v2-sregTM predicts that NbAu [P4/mmm, #123] (+2% equibiaxial strain in (001)) has an electronic DOS in a window of about ±0.2 eV centered on the Fermi energy of 0.790 states/eV per atom and an average electron speed at the Fermi level of 5.292 10⁵ m/s.
rVV10 gives C6H8FNSe2 [P4_1, #76] a direction-averaged hole mass mh (harmonic mean) of 2.449 m₀, a Hill-averaged shear modulus GH of 6.44 GPa, an E_VRH of 16.96 GPa, an elastic stiffness constant C11 of 21.59 GPa and an elastic stiffness constant C12 of 15.74 GPa.
vdW-DF-C09 gives MgCd3Te4 [Pc] (remark: doubtful: it includes the strain energy of another functional's geometry) a heat of formation of -0.43 eV atom⁻¹.
BLYP predicts that Te [P3_121, #152] (under uniaxial strain of -1.2% in the [0001] direction) has a volume per atom of 41.7 A^3/atom. In the lab, unstrained Te (P3121) shows a volume of 33.99 Å³/atom (diffraction).